According to MS0, Pb₄Sn₃Te₇ (R3m) (remark: doubtful: it includes the strain energy of another functional's geometry) has a formation enthalpy of -0.3 eV per atom.
At the r²SCAN+rVV10 level, MgB₂GeO₆ (R-3) (remark: doubtful: it includes the strain energy of another functional's geometry) shows a formation enthalpy of -2.6 eV per atom.
According to GGA-PBEsol, ZrV3Rh12 (Im-3m) has a formation enthalpy of -0.5 eV per atom.
According to PET-MAD-S 1.6 (machine-learned potential), Hg3BeS2Se2 (Cmm2) has a formation enthalpy of -0.4 eV per atom.
At the MACE-MPA-0 (machine-learned potential) level, Ca₃IrO₆ (Fm-3m) shows a formation enthalpy of -2.1 eV per atom.
According to SCAN+rVV10, Ca₂CdPBi (Cmc2₁) (remark: doubtful: it includes the strain energy of another functional's geometry) has a formation enthalpy of -0.9 eV per atom.
At the N12 level, IrAu5 (C2/m) shows a formation enthalpy of 0.2 eV per atom.
According to OFR2, HgSbP (R3m) (remark: doubtful: it relaxed to a cell whose proportions differ from the given one's by over 8%) has a formation enthalpy of 0.1 eV per atom.
According to BLYP, IrCu₅ (P4/mmm) (remark: doubtful: it includes the strain energy of another functional's geometry) has a formation enthalpy of 0.1 eV per atom.
At the MS0 level, NaScW₂O₈ (P-3m1) shows a formation enthalpy of -2.5 eV per atom.
At the GGA-PBEsol level, MgNi₂O₃ (C2/c) (remark: not the ground state) shows a formation enthalpy of -1.3 eV per atom.
According to vdW-DF2, CsNaCd₂P₂ (P4mm) has a formation enthalpy of -0.4 eV per atom.
At the GGA-PBEsol level, 9R perovskite barium metasilicate shows a formation enthalpy of -2.9 eV per atom. Measurements on BaSiO3 (P212121) find a formation enthalpy of -1623 kJ/mol (tabulated standard value).
At the revTPSS level, Ba₂Sc₃GaO₈ (P3) (remark: doubtful: it includes the strain energy of another functional's geometry) shows a formation enthalpy of -2.9 eV per atom.
According to TM, Ni₇Hg (Fm-3m) has a formation enthalpy of 0.2 eV per atom.
At the PET-MAD-S 1.6 (machine-learned potential) level, NaBCl4 (Cmcm) shows a formation enthalpy of -1.4 eV per atom.